DFT results

crystal, symmetry, case, functional, remark, result, experiment
(110) AlCu₂Y₃ surface, P4/mmm, 4.9 Å thick, HSE06, -, density of states within about 0.2 eV of the Fermi level 0.809 states/eV per atom, -
K2TeBr4I2, C2/m, "(001) surface, 12.9 Å film", HISS, -, theoretical band gap 2.93 eV, -
Cr2MoVN4, P-6m2, -, r2SCAN, -, volume 8.7 Å³/atom, -
SnSi₅C₆, Pmm2, "neutral tin vacancy, 48-atom simulation cell", PBEsol, -, net spin moment of the cell 2 μB; largest spin moment on one atom 0.444 μB, -
Ta₂ZnO₆, Imm2, -, HISS, -, theoretical band gap 5.27 eV, Ta2ZnO6 (Pbcn): band gap 4.36 eV
orthorhombic perovskite HfSrO₃, Pnma, "vanadium incorporated on the strontium sublattice, 1 out of 8", HSE06, "doubtful: the cells may differ in a second way, such as a distortion that only some of them made, so their differences needn't come from the stated change", mean distance from the doped site to its 8 nearest neighbours 2.546 Å, -
HfIrSn, Pnma, -, PBEsol, -, formation energy -0.56 eV/atom, -
ZnCu₄La₂Si₃, C222, "arsenic incorporated on the silicon sublattice (4-fold site), 1 out of 9", r2SCAN, -, substitution energy -0.51 eV, -
scheelite-type WBaO₄, I4₁/a, "neutral fluorine in an interstitial position, 24-atom simulation cell", TASK, -, net spin moment of the cell 1 μB; largest spin moment on one atom 0.587 μB, -
(010) Ga₆CuPd₅ surface, Cmmm, 19.5 Å thick, HISS, -, theoretical band gap 0.00 eV, -
(100) Fe₂YBSi surface, I4mm, 5.6 Å thick, PBEsol, -, work function 3.91 eV, -
AlCu₂Ba, R3̄m, -, PBEsol, -, volume 22.2 Å³/atom, -
In₂ScRbCl₆, R3, "neutral interstitial chlorine, 30-atom supercell, referenced to the pure elements", LDA, doubtful: it includes the strain energy of another functional's geometry, formation energy -0.70 eV, -
W₃Ta₂S₈Se₂, P1, "vanadium incorporated on the tantalum sublattice (site 2 of 2), 1 out of 4", HSE06+D3(BJ), "doubtful: the average over energy may be far from the value at the Fermi level itself, and can even change the other way", density of states within about 0.4 eV of the Fermi level 0.133 states/eV per atom, -
(112̄0) Ti₄SiC₂S surface, P6̄m2, 7.7 Å thick, r2SCAN, -, surface energy 2.34 J/m2, -
Nb₂HfP, Cmcm, "zirconium incorporated on the hafnium sublattice, 1 out of 6", HSE06, -, density of states within about 0.4 eV of the Fermi level 0.336 states/eV per atom, -
MnTiO₄, P2/c, -, HISS, not the ground state, largest spin moment on one atom 2.764 μB, -
ZrPbSc₂O₆, Pmn2₁, "fluorine incorporated on the oxygen sublattice (site 1 of 4), 1 out of 24", PBE0, -, theoretical widest gap near the Fermi level 2.873 eV; theoretical gap between filled and empty levels 2.071 eV; net spin moment of the cell 1 μB; largest spin moment on one atom 0.217 μB, -
AlRbF₂Cl₂, P4/mmm, -, PBEsol, -, shear modulus (Hill average) 35.22 GPa; Young's modulus (Hill average) 87.19 GPa; elastic constant C11 129.5 GPa; elastic constant C12 21.03 GPa; elastic constant C13 30.52 GPa; elastic constant C33 82.67 GPa, -
GaAg₃Au₃, P6₃/m, -, PET-OMat-S (machine-learned potential), -, lowest optical phonon at the zone centre (negative if imaginary) 47.40 cm⁻¹, -
Ga₆Co₅Mn, Immm, -, r2SCAN, -, lattice constant a 4.061 Å; lattice constant b 5.843 Å; lattice constant c 12.21 Å; density 8.806 g/cm³; mean distance to the nearest neighbour 2.468 Å; shortest distance between two atoms 2.442 Å, -
ScZrSi, P4/nmm, "(100) surface, 4.0 Å film", PBEsol, -, work function 3.21 eV, -
CsAg3Se2, C2/m, "(100) surface, 15.2 Å film", HSE06, -, theoretical smallest direct gap 0.987 eV, -
(100) Ga₅InN₆ surface, C2, 9.7 Å thick, r2SCAN, -, ionization potential 5.99 eV, -
(112̄0) ordered In₀.₅Al₀.₅Sb surface, R3m, 6.7 Å thick, PBEsol+D3, -, electron affinity 4.52 eV, -
ordered Hg₀.₂₅Mg₀.₇₅Te, Pmm2, -, HSE06, -, volume 34.1 Å³/atom, -
Ca2SnO4, Pbam, "Re substituting for Sn, 1 in 4", r2SCAN, -, lattice constant a 5.729 Å; lattice constant b 9.687 Å; lattice constant c 3.260 Å; mean distance from the doped site to its 6 nearest neighbours 2.067 Å; change in volume per atom -0.722 %, -
ordered In₀.₇₅Ga₀.₂₅P, I2₁2₁2₁, -, PBEsol+D3(BJ), -, theoretical widest gap near the Fermi level 0.837 eV; theoretical gap between filled and empty levels 0.837 eV, "In0.75Ga0.25P (P63mc): band gap 1.6 eV (nanostructure, 10 K, photoluminescence assigned to band-to-band emission)"
GaAlSiO₅, Cmc2₁, -, MACE-MPA-0 (machine-learned potential), -, shear modulus (Hill average) 91.01 GPa; Young's modulus (Hill average) 238.4 GPa; highest zone-centre vibration of the computed cell 919.5 cm⁻¹; energy of mixing from Al2SiO5 and Ga2SiO5 in the Cmcm structure 2.052 meV/atom; Poisson's ratio (Hill average) 0.309; longitudinal speed of sound in a polycrystal 8.756 km/s, -
Co₇Fe₅, P3m1, -, r2SCAN, -, density of states within about 0.4 eV of the Fermi level 0.894 states/eV per atom; spin polarisation near the Fermi level -71.19 %; largest spin moment on one atom 2.859 μB, -
InKCl₃, R3̄, "lead incorporated on the indium sublattice (site 2 of 2), doped with 25% lead", r2SCAN, doubtful, lattice constant c 17.84 Å, -
Mo₆NbTi, P4/mmm, "neutral titanium-on-niobium antisite defect, 32-atom simulation cell", HSE06, -, density of states within about 0.4 eV of the Fermi level 0.576 states/eV per atom, -